At the r²SCAN level, NaOsO3 [P21/m] shows a maximum local magnetic moment of 0.76 Bohr magnetons, a magnetisation μ_0M of 0.00 T and an energy advantage of parallel spin alignment over the best alternative arrangement of -97 meV per magnetic atom. In experiments on NaOsO3 (Pnma), the ordered moment is 1 μB (for Os, by neutrons and x-rays).
At the r²SCAN level, Au3Li2 [No. 213] shows a shear modulus of elasticity of 23 GPa and a modulus of elasticity of 64 GPa.
At the GGA-PBEsol level, AlPd2CsGe [No. 129] shows a shear modulus of elasticity of 7 GPa and a modulus of elasticity of 16 GPa.
At the DD-RSH-CAM with spin-orbit coupling level, NbNaO2 [No. 194] shows a calculated energy gap of 2.45 eV.
At the r²SCAN level, the (0001) face of CuPdBa6 [No. 163] shows an E_surf of 0.41 J/m2.
At the r²SCAN level, MoB4 [No. 166] shows a formation energy per atom of -0.22 eV/atom.
According to r²SCAN+rVV10, the (331) surface of Heusler Fe2TiSn [Fm-3m] has a work function of 4.16 eV.
According to r²SCAN+rVV10, the (0001) face of Sn2BaAs2 [No. 166] has an E_surf of 0.35 J/m2.